{"formula": "hexagonal vanadium disilicide", "xc": "revPBE+D3", "m_spin(V) [μ_B]": 0.00}
{"formula": "Magnéli phase V5O9", "sg": "P-1", "xc": "revPBE", "m_spin(V) [μ_B]": 1.28}
{"formula": "Ru2VGe", "sg": "Fm-3m", "xc": "vdW-DF3-opt2", "m_spin(V) [μ_B]": 0.88}
{"formula": "MoPt2-type Pt₂V", "xc": "BLYP", "m_spin(V) [μ_B]": 0.00}
{"formula": "NaO₄V₂", "sg": "C2/c, no. 15", "xc": "BEEF-vdW", "m_spin(V) [μ_B]": 1.16}
{"formula": "D022 VNi3", "sg": "I4/mmm", "xc": "PBE", "m_spin(V) [μ_B]": 0.00, "m_spin(Ni) [μ_B]": 0.00}
{"formula": "V", "sg": "Im-3m", "xc": "r2SCAN+D3", "m_spin(V) [μ_B]": 0.00}
{"formula": "Magnéli phase tetravanadium heptoxide", "xc": "revPBE+D3", "m_spin(V) [μ_B]": 1.25}
{"formula": "AsCV₂ MAX phase", "xc": "B3LYP", "m_spin(V) [μ_B]": 0.00}
{"formula": "pentavanadium trisilicide (V₅Si₃)", "sg": "I4/mcm, no. 140", "xc": "r2SCAN+rVV10", "m_spin(V) [μ_B]": 0.00}
{"formula": "VAu2", "sg": "Cmcm", "xc": "r2SCAN", "m_spin(V) [μ_B]": 2.21}
{"formula": "TiAl3-type Pt₃V", "xc": "r2SCAN+rVV10", "m_spin(V) [μ_B]": 1.32, "m_spin(Pt) [μ_B]": 0.09, "observed": "Pt3V (phase not stated): ordered moment = 1 μB (for V, 1.7 K, atomically ordered)"}
{"formula": "D022 vanadium trialuminide", "xc": "vdW-DF2", "m_spin(V) [μ_B]": 0.00}
{"formula": "A15-type GeV₃", "xc": "HSE06", "m_spin(V) [μ_B]": 1.45}
{"formula": "α-VIr", "sg": "Cmmm", "xc": "LDA", "m_spin(V) [μ_B]": 0.00}
{"formula": "A15 trivanadium silicide", "xc": "revPBE+D3", "m_spin(V) [μ_B]": 0.00}
{"formula": "Rh₂SnV", "sg": "I4/mmm, no. 139", "xc": "rVV10", "m_spin(V) [μ_B]": 1.06}
{"formula": "Co₃V", "sg": "P6₃/mmc, no. 194", "xc": "revPBE+D3", "m_spin(V) [μ_B]": 0.00, "m_spin(Co) [μ_B]": 0.00}
{"formula": "1T-vanadium diselenide", "sg": "P-3m1, no. 164", "xc": "LAK", "m_spin(V) [μ_B]": 1.34}
{"formula": "vanadyl molybdate (VMoO₅)", "sg": "P4/n, no. 85", "xc": "optB86b-vdW", "m_spin(V) [μ_B]": 0.49, "observed": "ordered moment = 0.41 μB (for V, 2 K, neutron powder diffraction)"}
{"formula": "I₅LaO₁₆V", "sg": "P2₁/c, no. 14", "xc": "RPBE", "m_spin(V) [μ_B]": 0.66}
{"formula": "BaO₁₁V₆", "sg": "P6₃/mmc, no. 194", "xc": "PBE+D3", "m_spin(V) [μ_B]": 1.16}
{"formula": "V5Ge3", "sg": "I4/mcm", "xc": "BEEF-vdW", "m_spin(V) [μ_B]": 0.00}
{"formula": "C15 HfV₂", "xc": "HSE06+D3", "m_spin(V) [μ_B]": 1.57}